First-principles data

Within DFT-PBEsol, Pt substituting for Ni (site 2 of 2) in CoNi3Si8 [Pmmm] (1 in 6) is found to have an a of 3.817 Å, a b-axis lattice constant of 5.424 Å, a c-axis lattice parameter of 7.637 Å, an average of the 8 shortest interatomic distances from the doping site of 2.456 Å and a relative variation of the volume per atom of 2.988 %. Within DFT-PBEsol, GeSi2N4 [Cc, #9] is found to have an a of 6.561 Å, a b-axis lattice constant of 9.359 Å and a c-axis lattice parameter of 5.705 Å. A B atom occupying a C lattice site (BC) (site 3 of 3) in Hf3Nb2C5 [C2/m, #12] (site fraction 1/15) was studied in DFT-r2SCAN, where its a equals 5.609 Å, its b-axis lattice constant equals 3.238 Å, its c-axis lattice parameter equals 13.37 Å, its average of the 6 shortest interatomic distances from the doping site equals 2.312 Å and its relative variation of the volume per atom equals 0.617 %. Within DFT-PBEsol, a two-dimensional structure of Cr3AlO4Cl4 is found to have an a of 3.807 Å, a b-axis lattice constant of 6.310 Å and a vertical distance between the top and bottom atoms of 5.032 Å. AgSnSe2 [R-3m, #166] was studied in DFT-r2SCAN, where its a equals 4.028 Å and its c-axis lattice parameter equals 19.70 Å. A Sb atom occupying a Ru lattice site (SbRu) in RuSe2 [Pa-3, #205] (site fraction 1/8) was studied in DFT-r2SCAN, where its a equals 6.082 Å, its average of the 6 shortest interatomic distances from the doping site equals 2.763 Å and its relative variation of the volume per atom equals 5.687 %. A Ru atom occupying a Co lattice site (RuCo) (next to 6 Co, 1 Ge and 6 Si) in ordered CoGe0.25Si0.75 [R3, #146] (site fraction 1/16) was studied in DFT-PBEsol, where its a equals 6.285 Å, its c-axis lattice parameter equals 7.757 Å, its average of the 13 shortest interatomic distances from the doping site equals 2.589 Å and its relative variation of the volume per atom equals 1.533 %. Ti2NbAl9 [C2/m, #12] was studied in DFT-PBEsol, where its a equals 9.386 Å, its b-axis lattice constant equals 3.814 Å and its c-axis lattice parameter equals 11.45 Å. A P atom occupying a B lattice site (PB) in alpha-WB (doped with 25% phosphorus) was studied in DFT-PBE, where its a equals 3.105 Å, its c-axis lattice parameter equals 19.68 Å, its average of the 2 shortest interatomic distances from the doping site equals 2.487 Å and its relative variation of the volume per atom equals 12.84 %. scheelite-type LuVO4 was studied in DFT-r2SCAN, where its a equals 4.982 Å, its c-axis lattice parameter equals 11.00 Å, its theoretical density equals 7.053 g/cm³, its nearest-neighbor distance averaged over all atoms equals 1.825 Å and its shortest interatomic contact equals 1.729 Å. As measured, LuVO4 (zircon type, I41/amd) has a density of 6.23 g/cm³. A Bi atom occupying a Mo lattice site (BiMo) in CrMoCN [P3m1, #156] (site fraction 1/9) was studied in DFT-PBE, where its a equals 2.861 Å, its c-axis lattice parameter equals 5.487 Å and its average of the 6 shortest interatomic distances from the doping site equals 2.425 Å. A film with its surfaces parallel to the (0001) planes of Fe3Sn (around 8 Å in thickness) was studied in DFT-PBEsol, where its a equals 5.352 Å, its nearest-neighbor distance averaged over all atoms equals 2.498 Å and its vertical distance between the top and bottom atoms equals 6.964 Å. An Al atom occupying a Si lattice site (AlSi) (site 5 of 5) in SiC [Cm, #8] (site fraction 1/15) was studied in DFT-r2SCAN, where its a equals 10.50 Å, its b-axis lattice constant equals 3.042 Å, its c-axis lattice parameter equals 7.789 Å, its average of the 3 shortest interatomic distances from the doping site equals 1.975 Å and its relative variation of the volume per atom equals 1.394 %. A Sb atom occupying a Te lattice site (SbTe) (6-fold site) in GeBi2Te4 [R-3m, #166] (site fraction 1/16) was studied in rev-vdW-DF2, where its a equals 4.342 Å, its c-axis lattice parameter equals 41.22 Å, its average of the 6 shortest interatomic distances from the doping site equals 3.072 Å and its relative variation of the volume per atom equals -1.381 %. Within DFT (LDA), an In atom occupying a Sn lattice site (InSn) in ordered Sn0.25Si0.75 [P-4m2, #115] (doped with 10% indium) is found to have an a of 3.989 Å, a c-axis lattice parameter of 5.717 Å, an average of the 4 shortest interatomic distances from the doping site of 2.525 Å and a relative variation of the volume per atom of -0.080 %. An I atom occupying a Se lattice site (ISe) in ordered WS1.5Se0.5 [P3m1, #156] (site fraction 1/4) was studied in rev-vdW-DF2, where its a equals 3.207 Å, its c-axis lattice parameter equals 12.73 Å, its average of the 3 shortest interatomic distances from the doping site equals 2.804 Å and its relative variation of the volume per atom equals 1.578 %. B4N3P [R-3m, #166] was studied in r²SCAN+D3(BJ), where its a equals 5.148 Å, its c-axis lattice parameter equals 23.19 Å, its theoretical density equals 2.176 g/cm³, its nearest-neighbor distance averaged over all atoms equals 1.509 Å and its average spacing between adjacent layers equals 3.865 Å. Co substituting for Ag in AgCrSe2 [R3m] (under +1% of biaxial strain in the (0001) plane, 1 in 7) was studied in DFT-PBE, where its a equals 3.792 Å, its c-axis lattice parameter equals 20.59 Å, its average of the 5 shortest interatomic distances from the doping site equals 2.537 Å and its relative variation of the volume per atom equals -1.517 %. A Ta atom occupying a Nb lattice site (TaNb) in NbOI2 [C2, #5] (doped with 12.5% tantalum) was studied in r²SCAN+D3(BJ), where its a equals 15.43 Å, its b-axis lattice constant equals 3.889 Å, its c-axis lattice parameter equals 7.525 Å, its average of the 2 shortest interatomic distances from the doping site equals 1.942 Å and its relative variation of the volume per atom equals -0.191 %. Within DFT-PBEsol, Hf substituting for Sc in NaScO2 [R-3m] (under +4.5% of biaxial strain in the (0001) plane, 25% Hf) is found to have an a of 3.292 Å, a c-axis lattice parameter of 16.02 Å, an average of the 6 shortest interatomic distances from the doping site of 2.146 Å and a relative variation of the volume per atom of 0.832 %. Within DFT-PBEsol, a film with its surfaces parallel to the (11-20) planes of GeTe (around 10 Å in thickness) is found to have an a of 4.228 Å, a b-axis lattice constant of 5.929 Å, a nearest-neighbor distance averaged over all atoms of 2.722 Å and a vertical distance between the top and bottom atoms of 8.253 Å. Within DFT (LDA), ZrSnTe [P4/nmm] is found to have an a of 4.019 Å and a c-axis lattice parameter of 8.624 Å. As measured, it has a = 4.061, c = 8.705 Å (single crystal, 300 K, single-crystal X-ray diffraction). Within DFT-PBEsol, Ga3Sc2AlN6 [P31m, #157] is found to have an a of 5.708 Å, a c-axis lattice parameter of 5.142 Å, a theoretical density of 4.694 g/cm³, a nearest-neighbor distance averaged over all atoms of 1.943 Å and a mean nearest-neighbour (NN) distance of nitrogen for a coordination number of 4 of 1.992 Å. Within DFT-PBE, MnSb4 [C2/m, #12] is found to have an a of 12.07 Å, a b-axis lattice constant of 4.200 Å, a c-axis lattice parameter of 5.788 Å, a theoretical density of 6.516 g/cm³, a nearest-neighbor distance averaged over all atoms of 2.642 Å and an angle β between the conventional lattice vectors a and c of 109.7 deg.